DFT results

Q: What does PBEsol give for K2W3O9 (P-3m1) (-1.5% uniaxial strain along [11-20])?
A: The atomic volume is 12.5 Å³/atom.

Q: What does LDA give for FeAlO3 (R32) (at 6 GPa)?
A: The magnetic moment per atom is 0.00 μ_B/atom.
In experiments on FeAlO3 (orthorhombic, Pna21) at ambient pressure, the saturation moment per atom is 0.08 μB (powder, approximate, spontaneous magnetization per Fe).

Q: What does PBEsol give for NbTaScYO8 (P2, monoclinic)?
A: The atomic volume is 12.0 Å³/atom.

Q: What does PBE give for InGa2P2As (Imm2) (remark: doubtful: it includes the strain energy of another functional's geometry)?
A: The ΔHf is -0.30 eV atom⁻¹.

Q: What does WC give for In3PdNi2 (Cmmm, orthorhombic) ((001) biaxial strain, ε∥ = +3%, ε⊥ = 0)?
A: The N(E) within ~0.2 eV of EF is 0.560 states/eV per atom, the energy difference ΔE with respect to the unstrained lattice is 26.84 meV/atom and the mean biaxial stress (tension positive) is 7.036 GPa.

Q: What does PBEsol give for Mg3PAs (Cmme, orthorhombic)?
A: The electron effective mass is 0.29 m_0.

Q: What does GFN1-xTB (tight binding) give for ordered W0.25Mo0.75S2 (P-6m2, hexagonal) (-2% equibiaxial strain in (0001)) (remark: doubtful: it relaxed to a cell whose proportions differ from the given one's by over 8%)?
A: The atomic volume is 17.0 Å³/atom.

Q: What does r²SCAN give for rocksalt SrO (under 6 GPa)?
A: The atomic volume is 16.3 Å³/atom.
In experiments on SrO (Fm-3m) at ambient pressure, the volume is 17.01 Å³/atom (diffraction).

Task: estimate the MACE-MPA-0 (machine-learned potential) result for Ti3Mo3Al2C4 (P3m1).
Answer: atomic volume 12.3 Å³/atom

Q: What does r²SCAN give for GeSi2 (C2/m, monoclinic) (remark: doubtful)?
A: The electron effective mass is 0.21 m_0.

Task: estimate the PBE result for ordered Mo0.5W0.5O2 (Pc, monoclinic).
Answer: atomic volume 10.3 Å³/atom

Q: What does PET-OMat-S (machine-learned potential) give for HfSrO3 (Pm-3m, cubic) (fixed SrMoO3 cell)?
A: The GH is 109.3 GPa, the Hill Young's modulus EH is 277.9 GPa, the elastic stiffness c11 is 418.5 GPa, the elastic stiffness c12 is 94.61 GPa, the elastic stiffness c44 is 83.56 GPa and the Poisson's ratio from the Hill-averaged bulk and shear moduli is 0.271.
Experiment gives unstrained HfSrO3 (Pnma) a Young's modulus of 219.8 GPa (polycrystal). Experiment gives unstrained HfSrO3 (orthorhombic perovskite, Pnma) a shear modulus of 87.9 GPa (ceramic, 298 K, 91% dense, ultrasonic pulse-echo).

Task: estimate the PBE+D3(BJ) result for HgSc2Se2Te2 (R3m, rhombohedral).
Answer: ΔHf -0.81 eV atom⁻¹

Q: What does r2SCAN+rVV10 give for VWS4 (P-6m2, hexagonal)?
A: The magnetic moment per atom is 0.16 μ_B/atom.

Q: What does PBE0 give for Ba2RbPCl2 (P-6m2, hexagonal)?
A: The calculated minimum direct band gap is 2.636 eV.

Task: estimate the LDA result for ordered GeS0.5Se0.5 (P2_1/m, monoclinic).
Answer: electron effective mass 0.19 m_0

Task: estimate the PBEsol result for TiWMoHfO8 (Pm, monoclinic).
Answer: ΔHf -2.58 eV atom⁻¹

Task: estimate the optB88-vdW result for PtSnS4 (P3m1, trigonal).
Answer: calculated band gap Eg 0.36 eV

Task: estimate the r²SCAN result for InZr2C MAX phase (+1% equibiaxial strain in (0001)) (remark: doubtful: the average over energy may be far from the value at the Fermi level itself, and can even change the other way).
Answer: N(E) within ~0.2 eV of EF 0.266 states/eV per atom

Q: What does LDA give for ordered Si0.25Ge0.75 (Cmcm, orthorhombic)?
A: The atomic volume is 21.8 Å³/atom.

Q: What does PBEsol give for Ga2InPAs2 (Imm2, orthorhombic) (remark: doubtful: the gap is so narrow that the bands may be inverted)?
A: The directional harmonic mean hole mass ⟨1/mh*⟩⁻¹ is 0.061 m_0.

Task: estimate the r²SCAN result for ScInO3 (P6_3/mmc, hexagonal).
Answer: calculated minimum direct band gap 2.966 eV

Task: estimate the B3LYP+D3(BJ)-ATM result for a two-dimensional (2D) nanosheet of Al4TeSeS2 (remark: doubtful).
Answer: ionization energy 6.07 eV

Task: estimate the rev-vdW-DF2 result for PbGeO2 (Cm) (at 0.5 GPa).
Answer: longest Ge–neighbour distance in the first coordination sphere 1.978 Å and change in cell volume -2.200 %